[PBE+D3] In₄GaP₃As₂ (space group R3m, rhombohedral), +1.2% biaxial strain in the (0001) plane: strain energy = 2.856 meV/atom, mean biaxial stress (tension positive) = 1.411 GPa
[PET-OMAD-S (machine-learned potential)] LuNbSi2 (space group Pmc21): volume = 16.8 Å³ per atom
[DFT (LDA)] NiCu₄ (space group C2/m, monoclinic), +0.5% biaxial strain in the (100) plane: lattice parameter a = 8.205 Å, unit cell dimension b = 2.489 Å, c-axis length = 6.096 Å, mass density = 9.639 g/cc, average nearest-neighbour interatomic distance = 2.459 Å, shortest center-to-vertex distance in the Ni coordination polyhedron = 2.456 Å
[PBE+D3(BJ)] MgGeO3 (space group P4mm), at 1.5 GPa (remark: doubtful): m_h* (harmonic average over directions) = 1.171 mₑ
[DFT (PBEsol)] Ta₂NbSi₆ (space group C222, orthorhombic): volume = 14.4 Å³ per atom
[DFT (PBE)] KBiSn₂O₆ (space group Fm-3m, cubic): G_VRH = 79.96 GPa, E_VRH = 202.8 GPa, second-order elastic constant C11 = 269.1 GPa, second-order elastic constant C12 = 83.83 GPa, second-order elastic constant C44 = 72.46 GPa
[PET-OMat-S (machine-learned potential)] BaSrCd₄Sb₄ (space group P2/m, monoclinic): G_VRH = 15.32 GPa, E_VRH = 40.18 GPa
[RPBE] IrNiSi₄ (space group R-3m, rhombohedral), at 2 GPa: electronic DOS in a window of about ±0.2 eV centered on the Fermi energy = 0.212 states/eV per atom
[TPSS] Ti₄CN₃ (space group Cmmm, orthorhombic), +1% biaxial strain in the (100) plane, other dimensions held: electronic DOS in a window of about ±0.2 eV centered on the Fermi energy = 0.379 states/eV per atom
[PW91] B20 nickel monosilicide (space group P2₁3, cubic), -1.2% biaxial strain in the (001) plane: calculated energy gap = 0.00 eV; vs lab value: unstrained NiSi (Pnma): band gap = 0 eV (metallic, no gap)
[SevenNet-l3i5+D3(BJ) (machine-learned potential)] ZrNb₂Si₃O₁₂ (space group P1, triclinic): G_VRH = 13.92 GPa, E_VRH = 37.10 GPa, Poisson's ratio ν_H in the Hill approximation = 0.332, longitudinal acoustic velocity (polycrystalline average) = 4.194 km/s, shear sound speed (polycrystalline) = 2.101 km/s, Debye temperature from elastic constants = 277.4 K
[PET-OMat-S (machine-learned potential)] BiCuSeO (space group P4/nmm, tetragonal), at 10 GPa: volume = 15.9 Å³ per atom
[LAK] YNiGe3 (space group Cmmm), on the lattice of YNiSi3 (remark: doubtful): electronic DOS in a window of about ±0.2 eV centered on the Fermi energy = 0.229 states/eV per atom
[DFT (r2SCAN)] beta-germanium(IV) nitride: mass density = 5.254 g/cc, average nearest-neighbour interatomic distance = 1.836 Å, lattice parameter a = 8.052 Å, c-axis length = 3.084 Å, minimum nearest-neighbour distance for Ge = 1.834 Å; vs lab value: a = 8.038, c = 3.074 Å (powder); Ge3N4 (rhombohedral, R-3): density = 5.25 g/cm³ (pycnometry)
[MACE-MPA-0 (machine-learned potential)] YTaReZn (space group F-43m, cubic): longitudinal acoustic velocity (polycrystalline average) = 4.075 km/s, shear sound speed (polycrystalline) = 1.858 km/s, Debye temperature from elastic constants = 238.8 K
[DFT (PBEsol)] Mn2Sb (space group P4/nmm), spins alternating (100) planes: mass density = 8.643 g/cc, average nearest-neighbour interatomic distance = 2.481 Å; vs lab value: Mn2Sb (tetragonal, P4/nmm): density = 7 g/cm³ (298 K)